First-principles data

Crystal & Space group & System & Functional & Remark & Result & experimental value \\
\hline
GeSi$_{2}$O$_{6}$ & C2, #5 & +3% biaxial strain in the (001) plane & PBEsol & doubtful & hole mass (harmonic mean over directions) 3.304 m_e & - \\
Sn$_{3}$GeO$_{8}$ & I$\bar{4}$2m, #121 & on the lattice of Zr3GeO8 & HSE06@PBE & - & calculated band gap 2.21 eV & - \\
Li4ZrTiSi2O10 & P4mm & -2.4% biaxial strain in the (001) plane & RPBE & - & hole mass (harmonic mean over directions) 1.701 m_e & - \\
Ba$_{3}$Pb$_{2}$O$_{7}$ & I4/mmm, #139 & - & PBEsol & - & density 7.774 g/cm³; mean distance to the nearest neighbour 2.285 Å; lattice constant a 4.306 Å; lattice constant c 21.62 Å; mean distance from the Pb site to its 6 nearest neighbours 2.152 Å & - \\
In2B2N3P & P3m1 & - & PBE+D3(BJ) & - & density of states within about 0.2 eV of the Fermi level 0.269 states/eV per atom & - \\
CeOS & F$\bar{4}$3m, #216 & - & HSE06 & - & calculated smallest direct gap 2.532 eV & - \\
MgZn$_{2}$O$_{3}$ & Cm, #8 & +2% uniaxial strain along [010], other dimensions held & PBE & - & mean distance to the nearest neighbour 2.008 Å; shortest distance from Zn to its first shell of neighbours 2.010 Å; longest distance from Zn to its first shell of neighbours 2.034 Å & - \\
PbSiAs$_{2}$ & - & 2D sheet & LDA & - & calculated band gap 0.17 eV & - \\
Nb3MoN4 & P-6m2 & - & PBEsol & - & density of states within about 0.2 eV of the Fermi level 0.273 states/eV per atom & - \\
ZrS2 & P42/nmc & - & PBE & - & volume 20.9 Å³/atom & - \\
anti-Ruddlesden-Popper Sr$_{4}$P$_{2}$O & - & - & revPBE+D3(BJ) & - & mean electron mass 0.30 m_e & - \\
GaInP$_{2}$ & P3m1, #156 & - & PBEsol & - & density 4.503 g/cm³; mean distance to the nearest neighbour 2.407 Å; lattice constant a 3.989 Å; lattice constant c 6.597 Å; mean distance from the P site to its 4 nearest neighbours 2.455 Å & - \\
TaRuIrCo & Pmmm, #47 & -0.5% biaxial strain in the (100) plane & PET-OMat-S (machine-learned potential) & - & volume 14.0 Å³/atom & - \\
Ba3Ti2SnO9 & Cmmm & -2% biaxial strain in the (001) plane & r2SCAN & doubtful & hole mass (harmonic mean over directions) 1.216 m_e & - \\
TiS$_{2}$ & - & 2D sheet, on the lattice of SnS2 & PBE & - & electron affinity 5.77 eV & - \\
Hf$_{3}$Ta$_{2}$Ga$_{3}$ & P6$_{3}$/mcm, #193 & - & PET-OMat-S (machine-learned potential) & - & energy of formation -0.40 eV/atom & - \\
LiBO2 & P21/c & - & HSE06@PBE & - & calculated band gap 7.45 eV & optical gap 7.56 eV (vacuum-UV transmission cutoff) \\
W$_{2}$Ge & Ibam, #72 & - & PBE & - & density of states within about 0.4 eV of the Fermi level 0.687 states/eV per atom & - \\
MgCuZn2O4 & Pm & - & PBEsol & - & density of states within about 0.2 eV of the Fermi level 0.437 states/eV per atom; spin polarisation near the Fermi level -70.42 %; largest spin moment on one atom 0.560 μB & - \\
MnFe$_{2}$ & P$\bar{3}$m1, #164 & - & MEAM (force field) & without LO-TO splitting & top optical phonon 226 cm-1 & - \\
BN & F-43m & - & rev-vdW-DF2 & - & volume 5.9 Å³/atom & volume 5.91 Å³/atom (diffraction) \\
Mo$_{4}$SSe$_{5}$Te$_{2}$ & Pm, #6 & - & revTPSS & doubtful & mean electron mass 0.53 m_e & - \\
PtCu & Amm2, #38 & - & LDA & - & volume 13.8 Å³/atom & - \\
Ta$_{2}$Nb$_{3}$C$_{2}$N$_{3}$ & Amm2, #38 & -1% biaxial strain in the (001) plane & r2SCAN & - & density of states within about 0.2 eV of the Fermi level 0.474 states/eV per atom; energy relative to the unstrained cell 5.229 meV/atom; mean in-plane stress, positive in tension -7.398 GPa & - \\
HfZr4O10 & R-3m & at 10 GPa & PBEsol & - & calculated smallest direct gap 3.831 eV & - \\
SnGe$_{2}$Te$_{3}$ & P$\bar{3}$m1, #164 & -2% biaxial strain in the (0001) plane & PBEsol & - & calculated band gap 0.00 eV & - \\
FeNbO$_{4}$ & Cmmm, #65 & +2% biaxial strain in the (001) plane & PBEsol & not the ground state & net moment 0.82 μB/atom & - \\
SrV$_{2}$As$_{2}$ & P$\bar{3}$m1, #164 & - & PBEsol & - & density of states within about 0.2 eV of the Fermi level 0.504 states/eV per atom & - \\
Hf3ZrSe8 & - & sheet, +1.5% biaxial strain in its plane & PBE0@PBE & - & ionization energy 6.55 eV & - \\
CdMg$_{2}$O$_{3}$ & P3m1, #156 & - & RPBE & - & energy of formation -1.92 eV/atom & - \\
PbZnSSe & Pmm2, #25 & on the lattice of PbCdSSe & PBEsol & doubtful & density of states within about 0.2 eV of the Fermi level 0.051 states/eV per atom & - \\
PbNbO3 & Pm-3m & - & PBE & - & bulk modulus 178 GPa & - \\